Computed values

Calculations on TiGeSi2O8 in P3m1, trigonal with rSCAN (remark: doubtful) yield an electron effective mass m* of 4.96 m0.
Calculations on Pb3CdS4 in Pmmm, orthorhombic (-1% biaxial strain in the (001) plane) with r2SCAN meta-GGA yield a calculated band gap Eg of 0.24 eV.
Calculations on ZrHfMo2Si4 in Pmm2 with DFT (PBE) yield a formation enthalpy of -0.32 eV per atom.
Calculations on InGa5As6 in R3, rhombohedral with HSE06@PBE yield a calculated band gap Eg of 0.93 eV.
Calculations on beta-carborundum (+0.5% biaxial strain in the (001) plane) with PBEsol+D3 yield a min. optical phonon freq. at Γ (imag. as negative) of 805.6 cm⁻¹.
With r2SCAN meta-GGA, we obtain for MoP in P-6m2 (+1.2% biaxial strain in the (0001) plane) a mean atomic volume of 14.7 Å³ per atom. Experiment gives unstrained MoP (P-6m2) a volume of 14.35 Å³/atom (diffraction).
Calculations on lithium bismuthate in R-3c, rhombohedral with HSE06@PBE yield a calculated band gap Eg of 1.52 eV. In experiments on LiBiO3 (Pccn), the optical gap is 1.7 eV (diffuse reflectance).
With PBEsol+U, we obtain for MgZnRh4O8 in F-43m a mean atomic volume of 10.9 Å³ per atom.
With DFT (PBEsol), we obtain for InAlN2 in P3m1 a density of 5.458 g/cm³, a mean nearest-neighbour distance of 1.954 Å, an a of 3.307 Å, a lattice parameter c of 5.454 Å and a N-site bond length averaged over the 4 nearest neighbours of 2.036 Å.
With revPBE, we obtain for NaMnAs in P4/nmm, tetragonal a largest on-site spin moment of 3.570 μB. Experimentally, it has an ordered moment of 4.01 μB (powder, for Mn, 14 K, neutron diffraction).
With DFT (PBE), we obtain for Si5CGe4 in I-4m2, tetragonal (+2% biaxial strain in the (001) plane) (remark: doubtful) a density of states within about 0.2 eV of the Fermi energy of 0.070 states/eV per atom.
With r2SCAN meta-GGA, we obtain for CuPt-ordered GaAs0.5Sb0.5 a density of states within about 0.2 eV of the Fermi energy of 0.016 states/eV per atom.